Computed values

FrNa2AsS4 [I-42m, no. 121]; DFT-PBEsol; volume: 28 Å³/atom
chalcopyrite CuGaSe2 [I-42d, no. 122]; DFT-PBEsol; volume: 22 Å³/atom [observed: volume 21.76 Å³/atom (293 K, diffraction)]
Cu2GaBSeS3 [Cc, no. 9]; DFT-r2SCAN; volume: 17 Å³/atom
LaIr2O6 [P-31m, no. 162]; DFT-r2SCAN; volume: 14 Å³/atom